DFT results

Crystal	Space group	Case	Functional	Remark	Result	observed
GaInPSb	P3m1	same cell size and shape as InAlPSb	PBE	-	theoretical energy gap 0.00 eV	-
Au3Sb	Pmmn	-	PET-OMat-S (machine-learned potential)	doubtful: it relaxed to a cell whose proportions differ from the given one's by over 8%	volume per atom 20.3 Å³/atom	-
O2SnZn	P4mm	at 2 gigapascals	PET-OMat-S+D3(BJ) (machine-learned potential)	-	volume per atom 15.3 Å³/atom	-
O5Ta2	Cmmm	-	MACE-MPA-0 (machine-learned potential)	-	volume per atom 14.2 Å³/atom	O5Ta2 (Pmmm): volume = 12.73 Å³/atom (diffraction)
MnTe	P63/mmc	biaxially strained by -1% in the (0001) plane	PBEsol	-	length of lattice vector a 3.931 angstrom; density 7.262 g/cc; mean nearest-neighbour distance 2.754 angstrom; shortest Mn nearest-neighbour distance 2.754 angstrom; strain perpendicular to the (0001) plane 0.769 %	unstrained MnTe (NiAs type, P63/mmc): a = 4.132, c = 6.712 Å; unstrained MnTe (hexagonal, P63/mmc): density = 6 g/cm³ (298 K)
S4SnZr	-	2D form	HSE06@PBE	-	theoretical energy gap 1.20 eV	-
Cl12Cs3Pt2Rb	P-4m2	+6.75% [001]/[100] shear strain	HSE06	-	theoretical minimum direct energy gap 3.412 eV	-
AgGaOTe	R3m	at 8 gigapascals	MACE-MPA-0 (machine-learned potential)	-	volume per atom 16.6 Å³/atom	-
C5Hf3VW	R3m	same cell size and shape as Ti3VWC5	AM05	-	theoretical energy gap 0.00 eV	-
ordered Cd0.5Zn0.5Te	P3m1	-	PBE	-	hole eff. mass (directional harmonic avg.) 0.174 mₑ	-
orthorhombic Ca2Si	-	-3% [010] uniaxial strain	LDA (VWN)	-	hole eff. mass (directional harmonic avg.) 0.457 mₑ	-
Mo	-	-	vdW-DF-cx	-	volume per atom 15.4 Å³/atom	volume = 15.58 Å³/atom (diffraction)
ordered AlP0.5As0.5	P3m1	-	LDA	-	volume per atom 21.1 Å³/atom	-
LiInTe2	R3m	+1% biaxial strain in the (0001) plane	PET-OMat-S+D3(BJ) (machine-learned potential)	-	volume per atom 32.1 Å³/atom	-
La2BiFeO6	P-6m2	-	revPBE	-	density of states within about 0.2 eV of the Fermi energy 0.285 states/eV per atom; spin polarization P close to the Fermi level 3.47 %; largest on-site spin moment 3.211 Bohr magnetons	-
FeMn2O6Ta	R3	-	PBE+U	-	volume per atom 11.5 Å³/atom	-
GeS4SbSc	R3m	-	rVV10	-	theoretical minimum direct energy gap 0.387 eV	-
ordered Sn0.5Si0.5C	P-4m2	-	LDA	-	hole eff. mass (directional harmonic avg.) 0.386 mₑ	-
GeSiO4	P-3m1	-	PBE	-	electron effective mass m* 0.47 mₑ	-
Cs6I4O	R-3c	-	HSE06@PBE	-	theoretical energy gap 3.56 eV	-
Al2GaP3	Imm2	-	GFN1-xTB (tight binding)	-	volume per atom 21.8 Å³/atom	-
EuB2Si2	I4/mcm	-	PBE+U	-	formation energy per atom -0.04 eV/atom	-
InMg	P-6m2	-	LDA	-	volume per atom 22.3 Å³/atom	InMg (P4/mmm): volume = 23.03 Å³/atom (diffraction)
Zr2N2O	P21/m	+1.5% biaxial strain in the (001) plane	PET-MAD-S 1.6 (machine-learned potential)	without LO-TO splitting	highest optical phonon frequency at Γ 681 cm⁻¹	-